First-principles data

1. ZnCl2, sheet: PBEsol electron affinity (EA) 3.11 eV
2. Bi1 Br1 In1 P1, 2D form: MACE-MPA-0 (machine-learned potential) (remark: without LO-TO splitting) highest-frequency Γ mode without LO–TO splitting 212 cm^-1
3. tetragonal Au1 Ba2 Cl8 Ga1 [P4mm]: PBE calculated band-gap energy 0.00 eV
4. tetragonal Ge2 Hf1 O8 Sn1 [I-4m2]: LDA average volume per atom 11.4 A^3/atom
5. NiSe [P42/mmc]: r2SCAN+SOC Fermi-surface average of v_F 1.567 10⁵ m/s
6. tetragonal S1 Se1 Zn2 [P-4m2]: HSE06@PBE calculated band-gap energy 2.51 eV
7. beta-chromium phosphate [Cmcm]: SCAN (remark: not the ground state) effective mass of electrons 1.15 m_0
8. trigonal Cd4 Se3 Te1 [P3m1]: PBE unit-cell parameter a 4.461 Å, lattice constant c 14.57 Å, theoretical density 5.384 g/cm3, mean nearest-neighbour distance 2.707 Å, minimum first-shell distance around Se 2.682 Å, first-shell Se bond distance (max.) 2.711 Å
9. orthorhombic Li2 Nb1 O6 Ta1 [Pmm2]: LAK (remark: doubtful: it includes the strain energy of another functional's geometry) formation energy per atom -2.79 eV/atom
10. monoclinic Ba2 Mn2 O7 Sr2 [P2_1/c]: PBE+U average volume per atom 15.8 A^3/atom
11. hexagonal Mo2 N3 W1 [P-6m2]: PET-OMat-S (machine-learned potential) formation energy per atom -0.35 eV/atom
12. Ga5AlSb6 [Pm]: r2SCAN calculated band-gap energy 0.65 eV
13. tetragonal Hg1 I4 Mg1 [P-4m2]: CHGNet 0.3.0+D3(BJ) (machine-learned potential) (remark: without LO-TO splitting) highest-frequency Γ mode without LO–TO splitting 275 cm^-1
14. triclinic In4 S3 Se1 [P1], biaxial ε_∥ = -1.5%, (001) plane: r2SCAN+D3(BJ) effective mass of electrons 0.30 m_0
15. antifluorite magnesium silicide: r2SCAN average volume per atom 21.1 A^3/atom; vs expt.: volume = 21.34 Å³/atom (diffraction)
16. Li3AuI4 [I4/mmm]: PBEsol (remark: doubtful: it includes the strain energy of another functional's geometry) formation energy per atom -1.00 eV/atom
17. hexagonal-diamond Ge [P63/mmc]: PBEsol average volume per atom 22.8 A^3/atom; vs expt.: Ge (Fd-3m): volume = 22.63 Å³/atom (diffraction)
18. RbNiInF6 [Imma]: PBE+U largest local spin magnetic moment μ_spin 1.840 μ_B
19. tetragonal Al2 Cu1 Ir1 [P4/mmm], biaxial ε_∥ = -2%, (100) plane: PET-OMat-S (machine-learned potential) average volume per atom 13.4 A^3/atom
20. S1 Se3 W2, 2D form, +1% equibiaxial in-plane strain: PBE calculated lowest direct bandgap 1.479 eV
21. monoclinic Bi4 Mn3 O12 Sc1 [C2]: PBE+U average volume per atom 13.2 A^3/atom
22. orthorhombic Ge1 O4 Zr1 [Pmmn]: LDA formation energy per atom -2.69 eV/atom
23. trigonal Cl1 P1 Zn2 [P3m1]: PBEsol average volume per atom 21.9 A^3/atom
24. rhombohedral C1 Ge1 O1 Pb1 [R3m]: PBE formation energy per atom 0.32 eV/atom
25. wurtzite cadmium selenide: PBE0@PBE calculated lowest direct bandgap 2.181 eV; vs expt.: band gap = 1.74 eV (hexagonal)
26. Mn2FePd9 [P4/mmm]: WC net spin moment 1.12 μB per atom
27. rhombohedral Bi1 Sb1 Se3 [R3m]: PBE+D3(BJ) average volume per atom 27.2 A^3/atom
28. trigonal Mo4 S1 Te7 [P3m1], biaxial ε_∥ = -2.4%, (0001) plane: PBE (remark: doubtful: the gap is so narrow that the bands may be crossed or inverted) calculated band-gap energy 0.10 eV
29. trigonal Nb1 S3 Se1 W1 [P3m1], biaxial ε_∥ = -2%, (0001) plane: PBE+D3(BJ) average volume per atom 18.0 A^3/atom
30. tetragonal Cu2 Sb2 Sr1 [P4/nmm], biaxial ε_∥ = +1%, (001) plane: revTPSS average DOS within approximately ±0.2 eV of the Fermi level 0.316 states/eV per atom
31. rhombohedral Al1 Pt1 [R-3m]: MEAM (force field) Debye temperature from elastic constants 265.2 K
32. rhombohedral Al1 Ga1 In2 Se6 [R3], uniaxial strain ε = -0.5% along [11-20]: PET-MAD-S 1.6 (machine-learned potential) average volume per atom 23.3 A^3/atom